Simulation summary

PtTe2 [P-3m1] | r2SCAN+rVV10 | V/N: 25.0 Å³ per atom [measured: volume 24.43 Å³/atom (diffraction)]
In4PAs3 [Pmm2] | PET-MAD-S 1.6 (machine-learned potential) | V/N: 27.7 Å³ per atom
Cd5Hg3Te8 [Cm] | DFT (PBE) | V/N: 36.2 Å³ per atom
RbSnClI2 [P4/mmm], P = 4 GPa | PBEsol+D3(BJ) | V/N: 34.5 Å³ per atom
MoFe2Al [I4/mmm] | PET-OMat-S (machine-learned potential) | V/N: 12.5 Å³ per atom
NiSb2 [Pnnm], -1% biaxial strain in the (010) plane | DFT-LDA | V/N: 20.0 Å³ per atom [measured: unstrained NiSb2 (Pnnm): volume 20.95 Å³/atom (diffraction)]
Ge3Si [P-4m2] | DFT (PBE) | V/N: 23.0 Å³ per atom
Zn2SeTe [P3m1] | DFT (PBE) | V/N: 26.6 Å³ per atom
TaVO5 [I4mm] | DFT (PBEsol) | V/N: 17.0 Å³ per atom [measured: TaVO5 (Pnma): volume 16.19 Å³/atom (diffraction)]
CaLa2FeO6 [R-3] | DFT (PBEsol) | V/N: 12.6 Å³ per atom
SnTaS2Se2 [P3m1] | optB88-vdW | V/N: 23.0 Å³ per atom
Pb2HfNbO6 [P4/mmm], P = 9 GPa | DFT (PBE) | V/N: 13.3 Å³ per atom
CaAg2O2 [I41/amd] | DFT (PBEsol) | V/N: 15.1 Å³ per atom
ScAlO3 perovskite, under uniaxial strain of -3% in the [001] direction | DFT (PBEsol) | V/N: 9.2 Å³ per atom [measured: unstrained ScAlO3 (Pnma): volume 9.30 Å³/atom (293 K, diffraction)]
Hg2SbCl [R3m] | DFT (PBE) | V/N: 36.0 Å³ per atom
4H-SiC, biaxially strained by -1.2% in the (0001) plane | non-SCC DFTB (tight binding) | V/N: 10.3 Å³ per atom [measured: unstrained SiC (24-layer polytype, R3m): volume 10.37 Å³/atom (diffraction)]
Nb4CP3 [Pmmm], P = 10 GPa | DFT (PBEsol) | V/N: 14.1 Å³ per atom
CdHgS2 [F-43m] | MACE-MPA-0+D3(BJ) (machine-learned potential) | V/N: 25.7 Å³ per atom
MgZn3O4 [P3m1] | DFT (PBEsol) | V/N: 11.9 Å³ per atom
Si2HfCN2 [P3m1] | SevenNet-l3i5 (machine-learned potential) | V/N: 11.0 Å³ per atom
SbTaAs2F2 [P-6m2] | rev-vdW-DF2 | V/N: 18.1 Å³ per atom
GaAlAsSb [Pmm2], biaxially strained by -2% in the (001) plane | DFT (PBE) | V/N: 26.2 Å³ per atom
Cu2AsF [P-4m2] | revPBE | V/N: 16.4 Å³ per atom
cubic diamond (C), biaxially strained by +3% in the (110) plane | PBEsol+D3(BJ) | V/N: 5.9 Å³ per atom [measured: unstrained C (Fd-3m): volume 5.67 Å³/atom (diffraction)]
Co2LaTaN4 [I-4m2], P = 6 GPa | DFT (PBEsol) | V/N: 11.9 Å³ per atom
Mg2AsI [R3m] | PET-OMat-S+D3(BJ) (machine-learned potential) | V/N: 30.5 Å³ per atom
CdZn2P2 [P-42m], P = 15 GPa | DFT (PBEsol) | V/N: 16.8 Å³ per atom
In3Ga2Sb5 [R3m], +1.5% biaxial strain in the (0001) plane | DFT (PBEsol) | V/N: 32.9 Å³ per atom
GaAlO3 [R3m] | rSCAN | V/N: 9.6 Å³ per atom
hcp Cu, P-3m1 starting geometry | EAM (force field) | V/N: 12.0 Å³ per atom [measured: Cu (Fm-3m): volume 11.81 Å³/atom (diffraction)]
TiTaGe4 [F222] | revPBE | V/N: 16.9 Å³ per atom
Cr4ZnSiC2 [P-6m2], +0.8% biaxial strain in the (0001) plane | DFT (PBEsol) | V/N: 10.6 Å³ per atom